First-principles data

rigid-ion Morse (force field) predicts that spinel ZnCr2O4 ((001) in-plane biaxial strain of +1.2%) (remark: not the ground state; without LO-TO splitting) has an ω_max(Γ) of 833 cm-1. In the lab, unstrained ZnCr2O4 (cubic spinel, Fd-3m) shows a highest zone-centre phonon of 692 cm⁻¹ (single crystal, Raman scattering). SevenNet-0 (machine-learned potential) gives NaLaHfPbO6 [No. 216] (remark: without LO-TO splitting) an ω_max(Γ) of 838 cm-1. PBEsol predicts that Na3BiO4 [Cmmm] (-2.4% biaxial strain in the (001) plane) (remark: without LO-TO splitting) has an ω_max(Γ) of 567 cm-1. MACE-MPA-0 (machine-learned potential) gives InAuPdSn [P3m1] (remark: without LO-TO splitting) an ω_max(Γ) of 168 cm-1. PET-OMat-S (machine-learned potential) gives hexagonal close-packed Ru ((10-10)-plane biaxial strain: -2.4%, cell clamped out of plane) (remark: without LO-TO splitting) an ω_max(Γ) of 294 cm-1. PBE predicts that BaAlSiH [No. 156] ((0001) in-plane biaxial strain of +0.5%) (remark: without LO-TO splitting) has an ω_max(Γ) of 1244 cm-1. SevenNet-l3i5 (machine-learned potential) gives In2GeSiO7 [No. 8] (remark: without LO-TO splitting) an ω_max(Γ) of 1031 cm-1. PBEsol predicts that Pd2Au [No. 71] (+6.75% shear deformation between [100] and [010]) (remark: without LO-TO splitting) has an ω_max(Γ) of 195 cm-1. PBE predicts that Zn2SeTe [No. 156] (ε_[0001] = +2%, uniaxial) (remark: without LO-TO splitting) has an ω_max(Γ) of 190 cm-1. PET-OMAD-S (machine-learned potential) gives In2AlAs3 [I-4m2] (on the lattice of In2AlP3) (remark: without LO-TO splitting) an ω_max(Γ) of 385 cm-1. PBE gives K2Ag2GeSe4 [No. 70] (remark: without LO-TO splitting) an ω_max(Γ) of 269 cm-1. PBE predicts that cubic BaCl2 [No. 225] (remark: without LO-TO splitting) has an ω_max(Γ) of 153 cm-1.